When orthorhombic LaTlS₂ in Imma is calculated with r²SCAN, the energy of formation is -1.6 eV per atom.
We ran HSE06 on hexagonal YRu₃B₂ in P6/mmm and found that its density of states within about 0.2 eV of the Fermi level is 0.516 states/eV per atom.
We ran LDA on tetragonal Pb₅CdSe₃S₃ in P4/mmm and found that its volume is 25 Å³ per atom.
We ran r²SCAN on rhombohedral CsBiCl₆ in R3̄m and found that its theoretical band gap is 0.8 eV.
We ran SevenNet-0 (machine-learned potential) on trigonal Zr₆Ge₂N in P3̄1m and found that its volume is 21 Å³ per atom.
We ran SevenNet-0 (machine-learned potential) on rhombohedral B₅N₂P₂Sb in R3m (remark: doubtful: it relaxed to a cell whose proportions differ from the given one's by over 8%) and found that its volume is 10 Å³ per atom.
We ran vdW-DF2 on tetragonal In₂Te₃ in I4₁md and found that its volume is 47 Å³ per atom. Experiment gives In2Te3 (F-43m) a volume of 35.18 Å³/atom (diffraction).
We ran MACE-MPA-0 (machine-learned potential) on orthorhombic MgGa₂O₄ in Cmce and found that its bulk modulus is 118 GPa. Measurements on MgGa2O4 (spinel, Fd-3m) find a bulk modulus of 192 GPa (derived from measured elastic constants).